Computed values

compound, symmetry, case, method, remark, cell volume per atom [Å3/atom], experimental value
CH3N3O2Se, P-1, -, rVV10, -, 11.8, -
TiPt4S3Se7, #156, -, GFN1-xTB (tight binding), doubtful: it relaxed to a cell whose proportions differ from the given one's by over 8%, 17.6, -
Ba3Sr3Ir3Al2Ga, Cm, +1.6% uniaxial strain along [010], HSEsol, -, 34.2, -
eriochalcite (H4CuO2Cl2), -, at a pressure of 7.5 GPa, PET-OMat-S+D3(BJ) (machine-learned potential), -, 9.8, H4CuO2Cl2 (Pmna) at ambient pressure: volume 12.57 Å³/atom (diffraction)
Ta5Mn4Ni, P4/mmm, -, DFT (PBEsol), -, 13.9, -
Sc3Ag3VSe8, #166, -, DFT (PBEsol), -, 21.7, -
Mo4Ru2NiAl9, #99, -, r2SCAN meta-GGA, -, 14.5, -
BaPdZn3, Pm-3m, at 6 GPa, HSE06 hybrid DFT, -, 21.9, -
Zr2Ga3, #63, -, r2SCAN+rVV10, -, 18.2, Zr2Ga3 (Fdd2): volume 17.85 Å³/atom (diffraction)
Li2TeF6, P-31m, P-31m order with 33% unlike pairs, r2SCAN meta-GGA, -, 11.1, -
tetragonal lead(II) oxide, -, "ε_[100] = -2%, uniaxial", r2SCAN+rVV10, -, 19.8, unstrained PbO (P4/nmm): volume 19.84 Å³/atom (diffraction)
mercuric bromide, #36, at a pressure of 4.5 GPa, optB88-vdW, -, 25.6, HgBr2 (Cmc21) at ambient pressure: volume 32.73 Å³/atom (diffraction)
PdPt3Se8, #148, biaxially strained by +2.4% in the (0001) plane, r2SCAN meta-GGA, -, 20.2, -
Pd3Au2Ga2, #12, -, BEEF-vdW, -, 17.1, -
TiPt7, I4/mmm, +1% biaxial strain in the (001) plane, EAM (force field), -, 15.3, -
V2CoNiSi2, #115, biaxially strained by -1% in the (001) plane, MACE-MPA-0 (machine-learned potential), -, 13.5, -
ordered Sn0.5Ge0.5, #4, -, AM05, -, 25.2, -
Na3GaI4, #139, "ε_[110] = +1.5%, uniaxial", r2SCAN meta-GGA, -, 34.4, -
Ni2RhAl4, #166, -, r2SCAN meta-GGA, -, 13.5, -
TaWV2GeSi, Pm, -, DFT (PBEsol), -, 14.2, -
Cu2Sn2Te3, #14, at a pressure of 2 GPa, PET-OMAD-S (machine-learned potential), -, 23.0, -
phosphorus, #221, at a pressure of 5 GPa, rVV10, -, 14.6, "P (Cmce) at ambient pressure: volume 19.03 Å³/atom (293 K, diffraction)"
TaCo4, #87, -, r2SCAN meta-GGA, -, 12.2, -
Ag5Zn3, #65, -, DFT (PBEsol), -, 15.6, -